MgSc2O4 (space group Fd-3m) was studied in r2SCAN0, where its calculated Eg (direct) equals 6.91 eV, its volumetric mass density equals 3.58 g/cm3 and its formation energy ΔEcp relative to the most competing phases equals 50 meV per atom.
Within r2SCAN, the lanthanum nickel gallium silicide La2Ni4GaSi3 (space group P4mm, #99) is found to have a volumetric mass density of 6.65 g/cm3, a formation energy ΔEcp relative to the most competing phases of 26 meV per atom, an atomisation energy per atom of 5.05 eV/atom and a Fermi-level density of states of 0.77 per eV per atom.
Within r2SCAN, the (010) surface of Zr2Be2Pb (space group Cmmm) is found to have a γ_surf of 1.40 J m⁻².
Within r2SCAN, a neutral Pr vacancy in PrIr2Si (space group I41/amd) (remark: 4f moments left out) is found to have a change in net spin moment caused by a single vacancy of 0.00 Bohr magnetons.
Within r2SCAN, the Cu-In compound Cu3In (space group P6_3/mmc, #194) is found to have a K0 of 124 GPa.
the holmium nickel silicide Ho3Ni6Si2 (space group Im-3m, #229) was studied in r2SCAN, where its shear modulus μ equals 77 GPa and its elastic modulus equals 193 GPa.
Within r2SCAN, the (112) surface of SrAl4 (space group I4/mmm) is found to have a work function of 3.80 eV. Measurements on SrAl4 (body-centred tetragonal, I4/mmm) find a work function of 3.05 eV (film, (001) face, UPS secondary electron cutoff).
RbZn4P3 (space group R-3m) was studied in HSE06, where its calculated bandgap energy equals 1.14 eV.
The (001) surface of NdPS (space group Pnma) was studied in r2SCAN+rVV10 (remark: 4f levels left out), where its IP equals 5.61 eV.
the lanthanum nickel phosphide LaNi2P2 (space group I4/mmm, #139) was studied in PBEsol, where its K0 equals 138 GPa.
GaGeO3 (space group R-3, #148) was studied in HSE06, where its minimum vertical separation between the two lowest conduction bands near the CBM (HSE06, up to 5 eV) equals 2.48 eV.
the hafnium vanadium carbide Hf2V2C3 (space group R-3m, #166) was studied in r2SCAN, where its formation energy per atom equals -0.73 eV/atom.
defect chalcopyrite mercury selenogallate (space group I-4, #82) was studied in r2SCAN+rVV10, where its cell volume per atom equals 25.5 Å3/atom.
Within r2SCAN+rVV10, a (023) slab of scandium mercury sulfide Sc4HgS2 (space group Cmcm, #63) is found to have a work function of 3.29 eV.
Within band alignment (HSE06, as a correction to r2SCAN+rVV10), the (010) surface of K2LiAlP2 (space group Ibam) is found to have a HSE06 driving force for photocatalytic H₂ evolution at pH 7 of 4.85 eV, a depth of the valence band edge below the water oxidation level at pH 7 with the HSE06 hybrid functional of -3.26 eV and a minimum HSE06 band-edge margin of the lowest-energy surface for straddling the water redox potentials at neutral pH of -3.26 eV.
Within r2SCAN, the (100) surface of TiTaSi (space group Fddd) is found to have a γ_surf of 2.58 J m⁻².
the Ta-Re-Ru compound Ta2ReRu (space group Fm-3m, #225) was studied in r2SCAN, where its calculated bandgap energy equals 0.00 eV.
Within r2SCAN, a (001) slab of K2NiF4-type distrontium titanate is found to have a H2 adsorption energy ΔE_ads in the molecular state from r2SCAN of -0.09 eV.
A (110) slab of In2GeTe (space group I-42d, #122) was studied in r2SCAN+rVV10, where its IP equals 4.81 eV.
Within r2SCAN, Na2La2Pd24As16O (space group Amm2, #38) (NM calculation) is found to have a cell volume per atom of 16.8 Å3/atom.
fcc elemental sodium was studied in r2SCAN, where its cell volume per atom equals 37.8 Å3/atom. As measured, Na (Im-3m) has a volume of 37.98 Å³/atom (78 K, diffraction).
Within HSE06, BiTaO4 (bismuth orthotantalate) (space group Pnna, #52) is found to have a HSE06 Fermi surface complexity factor for electrons of 1.8, a me* (HSE06, lightest direction) of 1.14 m0, a maximum eigenvalue of the electron effective mass tensor at the HSE06 level of 4.50 m0, a HSE06 minimum direct CB1–CB2 splitting near the CBM of 0.15 eV, an assured HSE06 conduction-band complexity factor of 1.7 and an assured HSE06 electron DOS effective mass of 2.17 m0.
KGeON (space group Pca2_1, #29) was studied in the study of doping limits (r2SCAN+rVV10, against HSE06's band edges), where its n-type doping limit below the conduction band minimum equals 0.08 eV and its p-type doping limit above the VBM equals 1.29 eV.
Within derived from a search for surface states (r2SCAN), LaTiO2N (LTON) (space group I2_12_12_1, #24) (remark: may differ on a face or cut of like energy) is found to have a surface-to-bulk band gap ratio (semilocal DFT) of 97 %.